Calculated properties

MS2 predicts that monoclinic K3YF6 (P2_1/c, No. 14) (remark: without LO-TO splitting) has a top optical phonon of 459 cm⁻¹. DFT-LDA predicts that Aurivillius-phase SrBi2Nb2O9 (Cmc2_1, No. 36) (remark: without LO-TO splitting) has a top optical phonon of 890 cm⁻¹. PBE0 gives zinc-blende AlP (F-43m) (remark: without LO-TO splitting) a top optical phonon of 444 cm⁻¹. Experiment gives it a zone-centre TO phonon of 54.6 meV, or 440 cm⁻¹ (300 K). PET-MAD, harmonic, on a structure that the potential relaxed and DFT didn't gives AlSb (remark: without LO-TO splitting) a top optical phonon of 305 cm⁻¹. In the lab, AlSb (F-43m) shows a highest zone-centre phonon of 319 cm⁻¹ (infrared reststrahlen reflectivity). r²SCAN0 gives rhombohedral RbClO3 (R3m, No. 160) (remark: without LO-TO splitting) a top optical phonon of 1021 cm⁻¹. revPBE+D3 predicts that rocksalt SrS (Fm-3m, No. 225) (remark: without LO-TO splitting) has a top optical phonon of 190 cm⁻¹. Measurements on it find a zone-centre TO phonon of 194 cm⁻¹ (NaCl type). r²SCAN-L predicts that zinc-blende GaN (F-43m) (remark: without LO-TO splitting) has a top optical phonon of 532 cm⁻¹. In experiments on it, the highest zone-centre phonon is 552 cm⁻¹. optB88-vdW gives TmPO4 (I41/amd) (remark: without LO-TO splitting) a top optical phonon of 1029 cm⁻¹. Experimentally, it has a highest zone-centre phonon of 1065 cm⁻¹ (single crystal, 295 K, polarised Raman scattering). PET-OMat, harmonic, on a structure that the potential relaxed and DFT didn't gives BiMnO3 (C2/c) (remark: without LO-TO splitting) a top optical phonon of 551 cm⁻¹. When it is measured, the highest zone-centre phonon is 635 cm⁻¹ (monoclinic distorted perovskite, single crystal, 300 K, Raman). r²SCAN+D4 gives monoclinic KEuGeS4 (P2_1, No. 4) (remark: without LO-TO splitting) a top optical phonon of 407 cm⁻¹. revPBE+D3 predicts that YLF (LiYF4) (remark: without LO-TO splitting) has a top optical phonon of 452 cm⁻¹. In the lab, LiYF4 (I41/a) shows a highest zone-centre phonon of 447 cm⁻¹ (Raman). r²SCAN+D4 gives GaP (remark: without LO-TO splitting) a top optical phonon of 365 cm⁻¹. In the lab, it shows a highest zone-centre phonon of 367 cm⁻¹ (zinc blende, Raman spectroscopy). rev-vdW-DF2 gives WOCl4 (I4) (remark: without LO-TO splitting) a top optical phonon of 773 cm⁻¹. MS2 gives AlN (F-43m) (remark: without LO-TO splitting) a top optical phonon of 665 cm⁻¹. In the lab, AlN (F-43m) shows a highest zone-centre phonon of 646 cm⁻¹ (film, infrared spectroscopic ellipsometry). PBEsol, harmonic, on the crystal relaxed again in that gives covellite CuS (remark: without LO-TO splitting) a top optical phonon of 448 cm⁻¹. Experimentally, CuS (hexagonal covellite, P63/mmc) has a highest zone-centre phonon of 471 cm⁻¹ (film, Raman spectroscopy). B3LYP predicts that YbTe (Fm-3m) (remark: without LO-TO splitting) has a top optical phonon of 92 cm⁻¹. Measurements on it find a zone-centre TO phonon of 98 cm⁻¹ (IR). optB88-vdW gives hcp Mg (remark: without LO-TO splitting) a top optical phonon of 237 cm⁻¹. Experiment gives it a highest zone-centre phonon of 7.23 THz (hcp, 290 K, Γ3+ mode, from force-constant fit to measured phonon data). RPBE predicts that xenotime HoPO4 (remark: without LO-TO splitting) has a top optical phonon of 994 cm⁻¹. Measurements on it find a highest zone-centre phonon of 1055 cm⁻¹ (295 K, micro-Raman). RPBE predicts that cubic EuF2 (Fm-3m, No. 225) (remark: without LO-TO splitting) has a top optical phonon of 250 cm⁻¹. DFT (PBEsol) gives zero-dimensional perovskite Cs4PbBr6 (R-3c) (remark: without LO-TO splitting) a top optical phonon of 122 cm⁻¹. In experiments on Cs4PbBr6 (R-3c), the highest zone-centre phonon is 126 cm⁻¹ (film, Raman spectroscopy). PET-OMat, harmonic, on a structure that the potential relaxed and DFT didn't predicts that brucite Mg(OH)2 (P-3m1) (remark: without LO-TO splitting) has a top optical phonon of 3775 cm⁻¹. When it is measured, the highest zone-centre phonon is 3698 cm⁻¹ (brucite, A2u O-H stretch, IR-active). DFT (PBEsol) gives HT-LiCoO2 (remark: without LO-TO splitting) a top optical phonon of 585 cm⁻¹. In experiments on it, the highest zone-centre phonon is 595 cm⁻¹ (rhombohedral layered, Raman spectroscopy). HSE06 hybrid DFT gives alpha-MoO3 (Pnma, No. 62) (remark: it relaxed far from the starting structure; without LO-TO splitting) a top optical phonon of 1103 cm⁻¹. Measurements on MoO3 (Pnma) find a highest zone-centre phonon of 996 cm⁻¹ (orthorhombic alpha, 300 K, micro-Raman). r²SCAN+rVV10 predicts that cubic Co3O4 (Fd-3m, No. 227) (remark: without LO-TO splitting) has a top optical phonon of 694 cm⁻¹. Measurements on Co3O4 (Fd-3m) find a highest zone-centre phonon of 691 cm⁻¹ (normal cubic spinel, Raman).